Simulation summary

At the DFT (LDA) level, BaZrO₃ (space group I4/mcm, #140) shows an average volume per atom of 14.3 Å³/atom. In experiments on BaZrO3 (Pm-3m), the volume is 14.73 Å³/atom (diffraction).

According to MACE-MPA-0 (machine-learned potential), LaZn₂Ge₂ (space group P3̄m1, #164) has a min. optical phonon freq. at Γ (imag. as negative) of 47.33 cm-1.

According to HSE12s, SrCdAg5 (space group I-4m2) has a calculated band gap E_g of 0.00 eV.

According to DFT (LDA), Mg2NbPd3 (space group P4/mmm) has a density of electronic states g(E) within roughly 0.4 eV on either side of the Fermi level of 0.456 states/eV per atom.

At the r2SCAN+D3(BJ) level, YSeI (space group Pmmn) (-3% biaxial strain in the (001) plane, other dimensions held) (remark: without LO-TO splitting) shows a top zone-centre optical mode of 241 cm-1.

At the DFT (r2SCAN) level, WZ InP (uniaxially strained by +1.5% along [11̄00], zero transverse strain) shows a total energy per atom referenced to zero strain of 2.114 meV per atom and a σ (uniaxial, tension positive) of 1.749 GPa.

At the hybrid DFT (HSE06) level, ilmenite-type LiNbO₃ (space group R3̄, #148) shows a calculated band gap E_g of 5.50 eV. As measured, LiNbO3 (R3c) has an optical gap of 3.83 eV (optical absorption).

At the PET-MAD-S 1.6 (machine-learned potential) level, Fr₃TeS (space group P6̄, #174) shows an average volume per atom of 46.5 Å³/atom.

At the hybrid DFT (HSE06) level, SC16 GaAs (space group Pa-3) shows a calculated band gap E_g of 0.00 eV. Experimentally, GaAs (zincblende, F-43m) has a band gap of 1.42 eV (297 K, earlier measurement quoted from literature).

According to PBEsol+DMFT, LaNi₂As₂ (space group Fmmm, #69) has a calculated band gap E_g of 0.00 eV.

At the DFT (r2SCAN) level, MgMn₃SeTe₃ (space group C2, #5) shows an average volume per atom of 30.2 Å³/atom.

According to HISS+SOC, WMo2S5Te (space group P3m1) (+1% biaxial strain in the (0001) plane, other dimensions held) has a calculated band gap E_g of 0.00 eV.